Simulation summary

WPdS₂Se₂ (P2/m, monoclinic) / PBEsol / N(E) within ~0.2 eV of EF 0.582 states/eV per atom
NbTaP₂ (Imm2, orthorhombic) / PBEsol / polycrystalline shear modulus in the Voigt-Reuss-Hill approximation 119.5 GPa / isotropic Young's modulus in the Voigt–Reuss–Hill (VRH) scheme 301.8 GPa / Poisson's ratio (Voigt–Reuss–Hill average) 0.262 / isotropic aggregate VP 6.424 km/s / polycrystalline shear wave velocity 3.646 km/s / ΘD (elastic) 484.0 K
GaIn₃N₄ (P6₃mc, hexagonal), ε_biax = +1% in the (10-10) plane / HSE06@PBE / calculated minimum direct energy gap 1.048 eV
AlGa₄In₂As₇ (Imm2, orthorhombic) / PBEsol / V/N 24.2 A^3/atom
HfTi₅CN₅ (Cm, monoclinic), uniaxially strained by -0.5% along [100] / PET-MAD-S 1.6 (machine-learned potential) / V/N 10.0 A^3/atom
Na4SeSO8 (F222), -3.6% uniaxial strain along [100] / r2SCAN+D3(BJ) / V/N 12.7 A^3/atom
Mo₃W₂Nb (C2/m, monoclinic) / r2SCAN / shortest bond length from W to its first coordination sphere 2.741 Å / longest W bond length in the first coordination shell 2.769 Å
Cd4ZnSe4Te (R3m), -2% uniaxial strain along [0001] / PBE / mean transverse normal strain 0.613 %
SnPbNi₂O₇ (Ima2, orthorhombic) / PBE+U / lattice parameter a 10.26 Å / length of lattice vector b 7.580 Å / unit cell dimension c 6.566 Å
frankdicksonite (barium fluoride) / PBEsol / V/N 19.5 A^3/atom [lab value: volume 19.86 Å³/atom (diffraction)]
Sr2PtSeO6 (C2/m) / r2SCAN / V/N 15.0 A^3/atom
ZnMg₂O₃ (Immm, orthorhombic) / RPBE+D3 / calculated minimum direct energy gap 3.386 eV
CrMoW₂C₄ (Pmm2, orthorhombic), ε_biax = -1% in the (001) plane / MACE-MPA-0 (machine-learned potential) / elastic strain energy 4.820 meV per atom / mean in-plane normal stress in the tension-positive convention -7.861 GPa
GaMgSe₂I (P2/m, monoclinic) / r2SCAN (remark: doubtful: it includes the strain energy of another functional's geometry) / formation energy from the elements -0.70 eV/atom
LiBr (lithium bromide) (P6₃/mmc, hexagonal) / PBEsol / formation energy from the elements -1.67 eV/atom [lab value: LiBr (NaCl type, Fm-3m): formation enthalpy -83.9 kcal/mol, or -1.82 eV/atom (298 K)]
insoluble anhydrite (calcium sulphate) / PBEsol / static dielectric constant ε0 7.1 [lab value: static permittivity 6.3 (anhydrite, electromagnetic well-logging value)]
Na₂O (disodium oxide) (Pn-3m, cubic), lattice fixed to that of Ag₂O / RPBE / elastic constant C11 35.30 GPa / elastic constant C12 47.77 GPa / elastic constant C44 11.80 GPa
hexagonal boron nitride, ε_biax = -0.5% in the (0001) plane / rev-vdW-DF2 / lattice parameter a 2.497 Å / unit cell dimension c 6.543 Å / mass per unit volume 2.332 g cm⁻³ / average nearest-neighbor distance 1.442 Å / shortest bond length from N to its first coordination sphere 1.442 Å / longest N bond length in the first coordination shell 1.442 Å [lab value: unstrained BN (hexagonal (h-BN), P63/mmc): a = 2.504, c = 6.661 Å; unstrained BN (hexagonal, P63/mmc): density 2.27 g/cm³ (theoretical density)]
M'-LuTaO4 (P2/c) / MACE-MPA-0 (machine-learned potential) (remark: doubtful: it relaxed to a cell whose proportions differ from the given one's by over 8%) / formation energy from the elements -3.47 eV/atom
CsCl-type PdMg (Pm-3m, cubic), uniaxially strained by +1% along [001] / EAM (force field) / V/N 17.9 A^3/atom [lab value: unstrained PdMg (Pm-3m): volume 15.19 Å³/atom (diffraction)]
NaLuS₂ (sodium lutetium sulfide) (R-3m, rhombohedral), uniaxially strained by +4.5% along [1-100] / PBE / calculated bandgap 2.42 eV
Sn₂Al₂MnRe (P-4m2, tetragonal) / PBEsol / net magnetic moment μ 0.44 Bohr magnetons per atom
Hf₂InLiO₆ (R3, rhombohedral), uniaxially strained by -2% along [0001] / PBEsol / mean transverse normal strain 0.368 %
Ge₅Si (P-3m1, trigonal), ε_biax = -2% in the (0001) plane / SCAN / calculated minimum direct energy gap 0.396 eV
B1 titanium monocarbide / rSCAN / formation energy from the elements -1.03 eV/atom [lab value: formation enthalpy -43.9 kcal/mol (B1, 298 K)]
ZrSnO4 (Cmmm), -3% biaxial strain in the (010) plane, other dimensions held / PBEsol (remark: without LO-TO splitting) / highest-frequency Γ mode without LO–TO splitting 827 1/cm
NiCo₂RuSi₈ (Cmmm, orthorhombic) / r2SCAN / V/N 13.3 A^3/atom
ZnPbSSe (Pmm2, orthorhombic) / PET-OMat-S (machine-learned potential) / V/N 26.7 A^3/atom
CdBa₂HgO₄ (P4/mmm, tetragonal) / PBE / N(E) within ~0.2 eV of EF 0.153 states/eV per atom
Lu2CdSe4 (Fd-3m), +0.5% biaxial strain in the (110) plane / HSE06@PBE / calculated minimum direct energy gap 1.448 eV
TiZrN₂ (R-3m, rhombohedral) / r2SCAN / formation energy from the elements -1.94 eV/atom
cubic perovskite calcium hafnate / GW (G₀W₀@PBE) / calculated bandgap 5.18 eV